{"compound": "ZrSSe", "system": "two-dimensional crystal", "method": "PBE", "remark": "doubtful", "electron effective mass [m_e]": 0.46}
{"compound": "NaHS", "space_group": "P21/m", "system": "+1.8% shear strain between [001] and [010]", "method": "GW (G₀W₀@PBE)", "calculated direct band gap [eV]": 5.309}
{"compound": "cubic Fe₃In", "space_group": "Pm3̄m, no. 221", "method": "PET-OMat-S (machine-learned potential)", "formation enthalpy [eV atom⁻¹]": 0.17}
{"compound": "rhombohedral Sb₂Te₃ (diantimony tritelluride)", "space_group": "R3̄m, no. 166", "system": "biaxial ε∥ = +2%, (0001) plane", "method": "PBE+D3(BJ)", "frequency of the lowest Γ-point optical mode (negative values denote imaginary frequencies) [1/cm]": 52.01}
{"compound": "rutile titanium(IV) oxide", "space_group": "P4₂/mnm, no. 136", "system": "biaxial ε∥ = -2.4%, (100) plane", "method": "PBE", "average volume per atom [Å³/atom]": 10.5, "experiment": "unstrained TiO2 (P42/mnm): volume 10.41 Å³/atom (diffraction)"}
{"compound": "rhombohedral Mo₂Zr₂TiN₅", "space_group": "R3̄m, no. 166", "method": "WC", "formation enthalpy [eV atom⁻¹]": -1.50}
{"compound": "monoclinic YSc₂In₂N₅", "space_group": "Cm, no. 8", "system": "biaxial ε∥ = -1%, (001) plane", "method": "PBEsol", "largest Y–ligand distance in the first coordination shell [Å]": 2.385, "perpendicular strain ε⊥ along the (001) normal [%]": 0.788}
{"compound": "hexagonal In₃P₂As", "space_group": "P6₃mc, no. 186", "method": "LDA", "longitudinal sound velocity vl (polycrystalline) [km s⁻¹]": 4.579, "transverse wave speed cT in a polycrystalline solid [km s⁻¹]": 2.460, "Debye temperature derived from elastic moduli [K]": 277.3}
{"compound": "Ge4S7Se", "space_group": "P3m1", "system": "+1% biaxial strain in the (0001) plane", "method": "HSE06", "remark": "doubtful: the step to a band edge, which was taken from another method's bands, may not hold here", "calculated direct band gap [eV]": 1.351}
{"compound": "monoclinic CoAu₂Cu", "space_group": "C2/m, no. 12", "system": "at 12 GPa", "method": "PBE", "DOS near EF (about ±0.2 eV) [states/eV per atom]": 0.917, "spin polarisation in the vicinity of the Fermi level [%]": -69.73, "largest single-site spin moment (m_max) [Bohr magnetons]": 1.627}
{"compound": "monoclinic Ir₃Al₄", "space_group": "C2/m, no. 12", "method": "PBE", "remark": "doubtful: the cell's symmetry or starting geometry may have kept it from a lower structure", "DOS at the Fermi level [states/eV per atom]": 0.379}
{"compound": "rhombohedral FePd (iron palladium)", "space_group": "R3̄m, no. 166", "system": "under biaxial strain of -3% in the (0001) plane, other dimensions fixed", "method": "PBEsol", "net magnetization [μB per atom]": 1.55, "experiment": "unstrained Fe0.5Pd0.5 (alloy, Fm-3m): saturation moment per atom 1.586 μB"}
{"compound": "monoclinic ordered WS₁.₂₅Se₀.₇₅", "space_group": "Pm, no. 6", "system": "biaxial ε∥ = +3%, (001) plane", "method": "GFN1-xTB (tight binding)", "remark": "doubtful: it relaxed to a cell whose proportions differ from the given one's by over 8%", "calculated band-gap energy [eV]": 1.08}
{"compound": "tetragonal VNbC₂", "space_group": "P4/mmm, no. 123", "system": "at the lattice parameters of ZrNbC₂", "method": "revTPSS", "DOS near EF (about ±0.2 eV) [states/eV per atom]": 0.643, "mean magnitude of the group velocity on the Fermi surface [10⁵ m/s]": 4.274}
{"compound": "ZnO", "space_group": "P63/mmc", "method": "PET-MAD-S 1.6+D3(BJ) (machine-learned potential)", "average volume per atom [Å³/atom]": 13.3, "experiment": "ZnO (P63mc): volume 11.90 Å³/atom (293 K, diffraction)"}
{"compound": "orthorhombic TiCoNi₂Al₂", "space_group": "Amm2, no. 38", "system": "+0.8% axial strain in the [010] direction", "method": "EAM (force field)", "remark": "doubtful: it relaxed to a cell whose proportions differ from the given one's by over 8%", "average volume per atom [Å³/atom]": 13.7}